Calculated properties

With hybrid DFT (HSE06), we obtain for Ruddlesden–Popper K2SrTa2O7 (ε_[110] = -2%, uniaxial) a cell volume per atom of 14.3 Å³ per atom. Measurements on unstrained K2SrTa2O7 (I4/mmm) find a volume of 14.42 Å³/atom (diffraction).